Simulation summary

Compound	Space group	System	Theory	Remark	Result	lab value
hexagonal Ti$_{3}$Mo$_{2}$Ge$_{3}$	P6$_{3}$/mcm, hexagonal	-	r²SCAN	-	bulk modulus B$_{0}$ 168 GPa	-
C49 HfSi2	Cmcm	(010) surface	r²SCAN	-	vacuum work function 4.25 eV	HfSi2 (Cmcm): work function 4.51 eV (298 K)
Mg4ZnO5	I4/m	-	a hybrid's calculation of manganese's light (HSE06 ΔSCF on r2SCAN+U's structure, scaled to measurement)	-	Mn²⁺ emission energy 1.661 eV	-
Nb2OF5	I4/mmm	-	r²SCAN	-	E$_{form}$ -3.04 eV/atom	-
orthorhombic Cd$_{2}$ZnTe$_{2}$Se	Imm2, orthorhombic	-	HSE06	-	mean atomic volume 30.9 Å³ per atom	-
orthorhombic LiScGeO$_{4}$	Pnma, orthorhombic	-	r2SCAN+rVV10	-	E$_{form}$ -2.73 eV/atom	-
orthorhombic silver metagermanate (Ag$_{2}$GeO$_{3}$)	P2$_{1}$2$_{1}$2$_{1}$, orthorhombic	-	HSE06	-	calculated VBM–CBM gap 1.31 eV	Ag2GeO3 (phase not stated): band gap 1.8 eV
LiYI4	P2/m	-	HSE06	-	calculated smallest direct gap 3.10 eV	-
trigonal ordered Mg$_{0.2}$Cd$_{0.8}$O	P3m1, trigonal	-	r2SCAN+rVV10	-	volumetric mass density 6.03 g/cc; energy above the lowest-energy combination of other phases 150 meV per atom; cohesive energy 3.63 eV/atom	-
double perovskite La$_{2}$ZnPtO$_{6}$	-	-	r²SCAN	-	E$_{form}$ -2.46 eV/atom	-
monoclinic Nd$_{4}$SmN$_{4}$	C2/m, monoclinic	(31$\bar{2}$) face	r²SCAN	-	specific surface energy 0.87 J/m^2	-
Ga35VN36	P3m1	-	r²SCAN	the magnetic order is undecided	maximum atomic magnetic moment μ$_{max}$ 1.47 μB; net magnetization 0.03 T; energy of the lowest non-ferromagnetic order relative to the ferromagnetic state 0.0 meV per magnetic atom	-